* PdPtY2 in Fm-3m: PBEsol mean density of states in a window of roughly ±0.2 eV centred on E_F 0.579 states/eV per atom, average v_F 6.525 10⁵ m/s, G_H 38.20 GPa, E_Hill 102.9 GPa, second-order elastic constant C11 162.2 GPa, second-order elastic constant C12 86.99 GPa
* HfSi5C6 in R3: PBEsol hole conductivity effective mass (directional harmonic mean) 1.046 m_e, G_H 124.8 GPa, E_Hill 310.3 GPa, second-order elastic constant C11 392.4 GPa, second-order elastic constant C12 154.8 GPa
* CuIn3P2S2 in P-4m2: r2SCAN+SOC (remark: doubtful: the gap is so narrow that the bands may be inverted) hole conductivity effective mass (directional harmonic mean) 0.510 m_e
* TiRhAs in P-62m: PET-OMat-S (machine-learned potential) formation energy -0.80 eV atom⁻¹
* Cd4MgTe3S2 in Cm: r²SCAN volume per atom 30.6 Å3/atom
* rhombohedral Sb2Te3 in R-3m: r2SCAN+D4 volume per atom 33.0 Å3/atom [experiment: volume = 31.24 Å³/atom (diffraction)]
* Al2InB2N5 in Imm2, -1.5% strain applied along the [001] axis: r²SCAN calculated E_gap 2.79 eV
* Cu2Rh3Ca2B4 in Fmmm: r²SCAN volume per atom 13.2 Å3/atom
* L12 titanium trialuminide: r²SCAN K_0 116 GPa [experiment: TiAl3 (I4/mmm): bulk modulus = 97 GPa (ultrasonic pulse echo)]
* Au2SrTe2 in I4/mmm: revTPSS mean density of states in a window of roughly ±0.2 eV centred on E_F 0.128 states/eV per atom
* Hf2SSe3 in Pm: DD-RSH-CAM+SOC calculated E_gap 1.12 eV [experiment: Hf2SSe3 (alloy, P-3m1): band gap = 1.35 eV (300 K, optical absorption edge)]
* GaIn4P4As in I-4m2, at 2 gigapascals: HSE06 ΔV/V_0 -2.665 %